First-principles data

We ran SCAN on CrPdOSe [Pm] (+3% uniaxial strain along [100]) and found that its net magnetic moment is 0.00 μB per atom.
When Ti₂CN [P4/mmm, no. 123] (under biaxial strain of +2% in the (001) plane) is calculated with PBEsol, the volume is 9.9 Å³ per atom.
When Au₃Ir₃Mn₂ [P-4m2, no. 115] is calculated with PW91, the net magnetic moment is 0.93 μB per atom.
When CuAgPdSb [P3m1, no. 156] is calculated with PBEsol (remark: doubtful), the mean Fermi velocity is 7.232 10⁵ m/s.
When ordered Zr₀.₂₅Ti₀.₇₅O₂ [P2, no. 3] (+1.6% strain applied along the [001] axis) is calculated with PBEsol+U, the calculated smallest direct gap is 2.979 eV.
When alpha-BeCl2 [Ibam] is calculated with PBE+D3(BJ) (remark: doubtful), the lattice constant a is 5.202 Å and the lattice constant b is 9.826 Å. Experimentally, it has a = 5.285, b = 9.807, c = 5.227 Å (diffraction, on the paper's own axes).
When W2C [P-31m] (-1.2% biaxial strain in the (10-10) plane) is calculated with PET-OMat-S (machine-learned potential), the energy relative to the unstrained cell is 5.991 meV/atom and the mean in-plane stress, positive in tension is -6.518 GPa.
When AgCu2Co [P-6m2] is calculated with r2SCAN, the net magnetic moment is 0.46 μB per atom.
We ran r2SCAN on ThO₂ (thorium dioxide) [Fm-3m, no. 225] (under biaxial strain of -1% in the (001) plane) and found that its energy relative to the unstrained cell is 3.832 meV/atom and its mean in-plane stress, positive in tension is -4.245 GPa.
We ran PBE on Ni (nickel) [Fm-3m, no. 225] and found that its bulk modulus is 200 GPa. As measured, it has a bulk modulus of 186 GPa (300 K).
We ran r2SCAN on Al₃CuAg₃Pt [P4mm, no. 99] and found that its density of states within about 0.2 eV of the Fermi level is 0.248 states/eV per atom.
When YNbO4 [I-4m2] (+1.2% biaxial strain in the (100) plane) is calculated with PBEsol, the calculated band gap is 1.88 eV. In experiments on unstrained YNbO4 (C2/c), the optical gap is 4.1 eV (absorbance spectrum).
We ran PBE on ordered Ge₁.₅Si₁.₅N₄ [R3, no. 146] and found that its mean electron effective mass is 0.36 electron masses.
We ran PBEsol on Ir₅Ce [P6/mmm, no. 191] (at 10 gigapascals) and found that its volume is 16.5 Å³ per atom. Experiment gives Ir5Ce (P6/mmm) at ambient pressure a volume of 17.43 Å³/atom (diffraction).
When a free-standing 2D crystal of LuYCl₆ (ε_biax = +3% in plane) is calculated with r2SCAN, the ionization potential is 8.73 eV.
When reidite (zirconium silicate) [I4₁/a, no. 88] (under biaxial strain of +1% in the (001) plane) is calculated with SevenNet-0+D3(BJ) (machine-learned potential), the volume is 10.1 Å³ per atom. When unstrained ZrSiO4 (I41/a) is measured, the volume is 10.09 Å³/atom (diffraction).
We ran LDA on WNbTe4 [P-6m2] and found that its calculated band gap is 0.00 eV.
We ran WC on AlAg [P-6m2, no. 187] (under biaxial strain of -1.6% in the (0001) plane) and found that its density of states within about 0.2 eV of the Fermi level is 0.225 states/eV per atom and its mean Fermi velocity is 9.803 10⁵ m/s.
When a sheet of AgInI2 (+1.6% uniaxial strain along a shortest lattice vector) is calculated with PBE, the transverse strain in the plane is -0.101 %.
When gamma-gallium selenide [R3m, no. 160] is calculated with PBE+D3(BJ), the mean electron effective mass is 0.11 electron masses. In the lab, GaSe (phase not stated) shows an electron mass of 0.3 m_e (along c, direct-gap conduction band minimum).
When YSiGeNbSe8 [I-4m2] is calculated with MACE-MPA-0 (machine-learned potential), the volume is 27.3 Å³ per atom.
We ran r2SCAN on berlinite (AlPO4) [P3121] (at 10 GPa) and found that its mean electron effective mass is 0.46 electron masses.
When ordered Mg₀.₅Zn₀.₅Se₀.₅Te₀.₅ [Pmm2, no. 25] (under biaxial strain of +1% in the (001) plane) is calculated with PBEsol+U, the energy relative to the unstrained cell is 0.811 meV/atom and the mean in-plane stress, positive in tension is 0.514 GPa.
We ran WC on Ti₂WSiO₈ [Pm, no. 6] (in the WHf₂SiO₈ lattice) and found that its density of states within about 0.4 eV of the Fermi level is 0.433 states/eV per atom.
We ran r2SCAN on a free-standing 2D crystal of SnZrSe₄ (remark: without LO-TO splitting) and found that its highest zone-center phonon frequency is 260 cm⁻¹.
When 14H-silicon carbide (under biaxial strain of -1.5% in the (10-10) plane) is calculated with PBEsol, the mean electron effective mass is 0.44 electron masses. As measured, unstrained SiC (α, P63mc) has an electron mass of 0.6 m_e (averaged effective mass).
We ran PBEsol on TaScBa₂O₆ [Pmm2, no. 25] (+1.5% strain applied along the [100] axis) and found that its energy relative to the unstrained cell is 2.530 meV/atom and its uniaxial stress, positive in tension is 4.083 GPa.
We ran PBE on TaRhCo2 [P4/mmm] (+0.75% biaxial strain in the (100) plane) and found that its density of states within about 0.2 eV of the Fermi level is 0.815 states/eV per atom, its mean Fermi velocity is 3.097 10⁵ m/s, its energy relative to the unstrained cell is 1.776 meV/atom and its mean in-plane stress, positive in tension is 2.644 GPa.
We ran r2SCAN on Ga₄AsN₃ [Cm, no. 8] and found that its mean distance from the Ga site to its first shell of neighbours is 2.048 Å.
We ran PET-OMat-S (machine-learned potential) on Al₂ZnLiBe₂ [Pm, no. 6] and found that its formation energy is 0.21 eV per atom.
When NaH (sodium hydride) [Fm-3m, no. 225] is calculated with HSE06@PBE, the calculated band gap is 4.85 eV.
We ran rev-vdW-DF2 on MoPtSe₄ [P2/m, no. 10] (at 1 gigapascals) and found that its volume is 20.8 Å³ per atom.